A two-dimensional crystal of cadmium chloride (ε$_{yy}$ = +3%, other strain components zero, y in-plane and ⊥ shortest lattice vector) was studied in PBE (remark: without LO-TO splitting), where its highest optical phonon frequency at Γ equals 217 1/cm.

ScYN$_2$ [P4/mmm, No. 123] (lattice fixed to that of ScInN$_2$) was studied in PBE (remark: without LO-TO splitting), where its highest optical phonon frequency at Γ equals 542 1/cm.

Within optB88-vdW, RbCdSb [P4/nmm, No. 129] (+2.4% isotropic strain within the (001) plane) (remark: without LO-TO splitting) is found to have a highest optical phonon frequency at Γ of 129 1/cm.

Within rSCAN, α-germanium telluride [R3m, No. 160] (remark: without LO-TO splitting) is found to have a highest optical phonon frequency at Γ of 161 1/cm. Experimentally, it has a highest zone-centre phonon of 122 cm⁻¹ (rhombohedral, A1 mode, Raman).

SrHgPBr [Pmm2, No. 25] was studied in PET-OMAD-S+D3(BJ) (machine-learned potential) (remark: without LO-TO splitting), where its highest optical phonon frequency at Γ equals 344 1/cm.

sphalerite (zinc sulfide) ((001) plane strained biaxially by +1%, remaining dimensions unchanged) was studied in PBEsol (remark: without LO-TO splitting), where its highest optical phonon frequency at Γ equals 272 1/cm. In experiments on unstrained ZnS (F-43m), the highest zone-centre phonon is 276.9 cm⁻¹ (inelastic neutron scattering at room temperature).

AlGaSb2 [P4/mmm] was studied in SevenNet-l3i5 (machine-learned potential) (remark: without LO-TO splitting), where its highest optical phonon frequency at Γ equals 172 1/cm.

Within PET-OMat-S (machine-learned potential), Ga$_8$N$_5$P$_3$ [P3m1, No. 156] (remark: without LO-TO splitting) is found to have a highest optical phonon frequency at Γ of 630 1/cm.

Within PBEsol, MgCdZn$_2$O$_4$ [Amm2, No. 38] (-1.6% [010] uniaxial strain) (remark: without LO-TO splitting) is found to have a highest optical phonon frequency at Γ of 573 1/cm.

TaWMo$_2$S$_8$ [Pmm2, No. 25] was studied in GFN1-xTB (tight binding) (remark: without LO-TO splitting), where its highest optical phonon frequency at Γ equals 430 1/cm.

Within vdW-DF2, body-centered tetragonal zinc oxide (remark: without LO-TO splitting) is found to have a highest optical phonon frequency at Γ of 541 1/cm. In the lab, ZnO (P63mc) shows a highest zone-centre phonon of 551.7 cm⁻¹ (single crystal, 10 K, inelastic neutron scattering).

Within PET-OMAD-S (machine-learned potential), a sheet of PbSe (+2.4% biaxial strain in its plane) (remark: without LO-TO splitting) is found to have a highest optical phonon frequency at Γ of 171 1/cm.

Within PBEsol, rutile germanium dioxide (+1.5% strain along the [001] axis, no transverse cell relaxation) (remark: without LO-TO splitting) is found to have a highest optical phonon frequency at Γ of 800 1/cm. In the lab, unstrained GeO2 (rutile, P42/mnm) shows a highest zone-centre phonon of 870 cm⁻¹ (single crystal, nonpolarized backscattering Raman).

Ni$_2$Cu$_2$InGa [P-6m2, No. 187] was studied in MACE-MPA-0 (machine-learned potential) (remark: without LO-TO splitting), where its highest optical phonon frequency at Γ equals 258 1/cm.

Zr$_2$VC [P6$_3$/mmc, No. 194] was studied in SevenNet-0 (machine-learned potential) (remark: without LO-TO splitting), where its highest optical phonon frequency at Γ equals 565 1/cm.

SnSi4C5 [I-4m2] was studied in PET-OMat-S (machine-learned potential) (remark: without LO-TO splitting), where its highest optical phonon frequency at Γ equals 858 1/cm.

Al$_2$AsN [P4/mmm, No. 123] (-4.5% [100] uniaxial strain) was studied in PET-MAD-S 1.6 (machine-learned potential) (remark: without LO-TO splitting), where its highest optical phonon frequency at Γ equals 492 1/cm.

Bi2Sb2STe5 [C2/m] was studied in MACE-MPA-0+D3(BJ) (machine-learned potential) (remark: without LO-TO splitting), where its highest optical phonon frequency at Γ equals 182 1/cm.

Within PBEsol, rock-salt HfN [Fm-3m] (-1.5% biaxial strain in the (001) plane, other dimensions held) (remark: without LO-TO splitting) is found to have a highest optical phonon frequency at Γ of 557 1/cm.

SiGe$_7$ [P-43m, No. 215] was studied in r²SCAN (remark: without LO-TO splitting), where its highest optical phonon frequency at Γ equals 388 1/cm.

Within LDA, NaK$_3$S$_2$ [Fd-3m, No. 227] (lattice fixed to that of NaAg$_3$S$_2$) (remark: without LO-TO splitting) is found to have a highest optical phonon frequency at Γ of 377 1/cm.

Within PBEsol, MgCdTe2 [R3m] (+0.75% biaxial strain in the (0001) plane) (remark: without LO-TO splitting) is found to have a highest optical phonon frequency at Γ of 247 1/cm.

Within MACE-MPA-0 (machine-learned potential), Ca$_2$TiNbO$_6$ [P4/mmm, No. 123] (remark: without LO-TO splitting) is found to have a highest optical phonon frequency at Γ of 611 1/cm.

hcp magnesium (+2.25% [11-20] uniaxial strain) was studied in MACE-MPA-0 (machine-learned potential) (remark: without LO-TO splitting), where its highest optical phonon frequency at Γ equals 223 1/cm. As measured, unstrained Mg (hcp, P63/mmc) has a highest zone-centre phonon of 7.23 THz (290 K, Γ3+ mode, from force-constant fit to measured phonon data).